Calculated properties

With DFT-r2SCAN, we obtain for Ni2SeS in R3m a mean atomic volume of 15 Å^3/atom.

With r2SCAN+rVV10, we obtain for the (001) surface of SnSiO2F4 in Cmme (remark: the crystal distorts in a learned potential) an ionisation potential from a semi-local functional of 9.94 eV and a depth of the conduction band minimum below the vacuum level in semilocal DFT of 5.79 eV.

With DFT-r2SCAN, we obtain for a He_i center in Ni8IrAl8Si2 in R-3m a binding energy of a single interstitial He atom of -1.60 eV, a change in cell volume induced by one extra helium atom of 3.8 Å³ and a change in total magnetization of the cell upon insertion of one He atom of 0.00 μ_B.

Calculations on Ni4GaSi7 in P-43m with DFT (LDA) yield a rigidity modulus of 68 GPa and a Young's modulus E of 180 GPa.

Calculations on half-Heusler ZrPtSn with DFT-HSE06 yield a calculated energy band gap of 1.3 eV.

Calculations on PbYO in P4/nmm with DFT-r2SCAN yield a ρ_calc of 8.22 g/cm³, a cohesion energy of 5.59 eV atom⁻¹ and an electronic DOS g(EF) of 0.182 per eV per atom.

With DFT-r2SCAN, we obtain for Al2Te3 (001) in I-42d an IP of 5.8 eV.

In the lab, Y2Ta2O5N2 (Fd-3m) shows a band gap of 2.2 eV (approximate value) and an optical gap of 2.2 eV (powder). With DFT-HSE06, we obtain for Y2Ta2O5N2 in I4122 a calculated minimum vertical gap between the valence and conduction bands of 3.83 eV and a calculated E_gap with SO coupling of 3.72 eV.

With DFT-HSE06, we obtain for Cu3Sc2AlO6 in P6_322 a calculated minimum vertical gap between the valence and conduction bands of 3.77 eV.

Calculations on double perovskite LiSr2OsO6 (112) with DFT-r2SCAN yield a work function of 4.7 eV.

Measurements on CuBr (zincblende, F-43m) find a band gap of 3.1 eV. With HSE06+D3, we obtain for CuBr in P6_222 a calculated energy band gap of 1.7 eV.

Experimentally, TiO2 (P42/mnm) has a volume of 10.38 Å³/atom (diffraction). With DFT-r2SCAN, we obtain for TiO2 in C2/m a mean atomic volume of 13 Å^3/atom.

With DFT-r2SCAN, we obtain for Ni2Pt7Zn7Ga2 in Cmmm a mean atomic volume of 14 Å^3/atom.

With DFT-r2SCAN, we obtain for Sc2Hf8Sn2N9 in P4/mmm a ρ_calc of 10.80 g/cm³, an energy relative to the most stable decomposition products of 69 meV/atom, a cohesion energy of 6.86 eV atom⁻¹ and an electronic DOS g(EF) of 0.28 per eV per atom.

Calculations on AgZn2GaTe4 in I-42m with r2SCAN+rVV10 yield a ρ_calc of 5.83 g/cm³, an energy relative to the most stable decomposition products of 4 meV/atom and a cohesion energy of 2.84 eV atom⁻¹.

Calculations on Ag3SiTe3 in P-3 with r2SCAN+rVV10 yield a mean atomic volume of 28 Å^3/atom.

With DFT-r2SCAN, we obtain for TiTaFeCoAs2 (11-1) in P2_1/m a surface energy of 1.8 J/m2.

Calculations on Ti3C2As in P6_3/mmc with DFT-r2SCAN yield a mean atomic volume of 12 Å^3/atom.

With DFT-r2SCAN, we obtain for Ni2Pt in I4_1/amd a magnetic moment per atom of 0.7 μ_B/atom.

Calculations on PdIn14Ge6S28 in P-1 with r2SCANh yield a magnetic moment per atom of 0.0 μ_B/atom.

Calculations on GeSiHCl in P3m1 with DFT-r2SCAN yield a mean atomic volume of 22 Å^3/atom.

With r2SCAN+U+rVV10, we obtain for Co8CrTi4Si16O51 in P1 a mean atomic volume of 14 Å^3/atom.

With DFT-r2SCAN, we obtain for Cu7Zr16N16Se12 in R3m an enthalpy of formation of -1.5 eV atom⁻¹.

Calculations on Ra4TiO6 in R-3c with DFT-HSE06 yield a calculated minimum vertical gap between the valence and conduction bands of 3.50 eV.

Calculations on Cu2WO4 in Pbcn with DFT-r2SCAN yield a magnetic moment per atom of 0.0 μ_B/atom.

With r2SCAN+rVV10, we obtain for NiTeSe in P3m1 a mean atomic volume of 20 Å^3/atom.

Calculations on Ba2PtTiO6 in Fm-3m with r2SCAN+rVV10 yield a ρ_calc of 7.98 g/cm³, an energy relative to the most stable decomposition products of 6 meV/atom and a cohesion energy of 5.87 eV atom⁻¹.

Calculations on Zr2Be17 in R-3m with r2SCAN+rVV10 yield a calculated energy band gap of 0.0 eV.

With r2SCAN+rVV10, we obtain for orthorhombic perovskite BaHfS3 a compression modulus of 82 GPa.

Calculations on TaGaAs (40-3) in C2/m with DFT-r2SCAN yield a work function of 4.5 eV.

With DFT-r2SCAN, we obtain for Na26YNb7O32 in P1 a ρ_calc of 3.77 g/cm³, an energy relative to the most stable decomposition products of 35 meV/atom and a cohesion energy of 4.89 eV atom⁻¹.

Calculations on NbAg in Cmme with DFT-r2SCAN yield a magnetic moment per atom of 0.0 μ_B/atom.